{"formula": "rock-salt CaTe", "sg": "Fm-3m", "xc": "GW (G0W0@PBE)", "calculated band gap [eV]": 2.98, "measured": "optical gap = 4.1 eV"}
{"formula": "In2GaPAs2", "sg": "Imm2", "xc": "DFT-r2SCAN", "calculated band gap [eV]": 0.51}
{"formula": "Ge5Si7", "sg": "Cm", "case": "under biaxial strain of +0.5% in the (001) plane", "xc": "GLLB-SC", "calculated band gap [eV]": 0.83}
{"formula": "orthorhombic perovskite RbNbO3", "xc": "DFT-PBE", "calculated band gap [eV]": 2.22}